First-principles data

Calculations on Ca2Zn2ThSi3O12 (space group I4_1/acd, No. 142) with HSE06 yield a calculated electronic band gap of 5.28 eV. Calculations on Cu2ThTi2O7 (space group Cmcm, No. 63) with HSE06 yield a calculated electronic band gap of 2.20 eV. With r²SCAN+rVV10, we obtain for HgPdO2 (space group C2/m, No. 12) a calculated electronic band gap of 0.58 eV. Calculations on Na5In2Ga3O10 (space group C2/m, No. 12) with DD-r²SCANH with spin-orbit coupling yield a calculated electronic band gap of 5.81 eV. Calculations on Mg6Hf9N16 (space group I-42m, No. 121) with HSE06 yield a calculated electronic band gap of 1.74 eV. With HSE06, we obtain for Ga2AlSe2S2 (space group Pnnm, No. 58) a calculated electronic band gap of 2.51 eV. With r²SCANh, we obtain for Ag8PbMg16HgGa6S32 (space group P-42m, No. 111) a calculated electronic band gap of 1.51 eV. Calculations on Li10Mg9Ta4O24 (space group P1) with HSE06 yield a calculated electronic band gap of 5.73 eV. Calculations on Ba2LaV2O7 (space group I4/mmm) with r²SCAN yield a calculated electronic band gap of 0.18 eV. Calculations on Na2BiNbO6 (space group R3, No. 146) with r²SCAN yield a calculated electronic band gap of 1.63 eV. Calculations on Pd2Tl2In (space group P-3m1, No. 164) with r²SCAN yield a calculated electronic band gap of 0.00 eV. With HSE06, we obtain for CuBe2AlS4 (space group I-4, No. 82) a calculated electronic band gap of 3.45 eV. With HSE06, we obtain for BaSrSF2 (space group Amm2, No. 38) a calculated electronic band gap of 4.15 eV. Calculations on Ba2PdS2F2 (space group Cmcm, No. 63) with G0W0 with spin-orbit coupling yield a calculated electronic band gap of 1.90 eV. With HSE06, we obtain for B2 FeSi a calculated electronic band gap of 0.00 eV. As measured, FeSi (cubic B20, P213) has a band gap of 0.07 eV (single crystal, infrared reflectivity). With HSE06, we obtain for Dy3Sc2Ga3O12 (space group I4_1/acd, No. 142) (remark: 4f levels left out) a calculated electronic band gap of 5.57 eV. Calculations on Ni2Sb (space group P4/nmm, No. 129) with r²SCAN yield a calculated electronic band gap of 0.00 eV. Calculations on W2As4Te3Se (space group R3m, No. 160) with optB86b-vdW yield a calculated electronic band gap of 0.55 eV. With HSE06, we obtain for ZnSc2Se4 (space group Pnma) a calculated electronic band gap of 2.08 eV. When ZnSc2Se4 (Fd-3m) is measured, the band gap is 1.35 eV (powder, diffuse reflectance). Calculations on HfOsN4 (space group Cmcm) with HSE06 yield a calculated electronic band gap of 1.02 eV. With HSE06, we obtain for La2MgAl2O7 (space group P-42_1m, No. 113) a calculated electronic band gap of 5.87 eV. With HSE06, we obtain for Ba7Si21N32 (space group Pm) a calculated electronic band gap of 2.75 eV. With HSE06, we obtain for Mg2WMoN4 (space group Pmmn, No. 59) a calculated electronic band gap of 1.36 eV. Calculations on ZnIn2F6 (space group Pnma, No. 62) with HSEsol yield a calculated electronic band gap of 4.26 eV.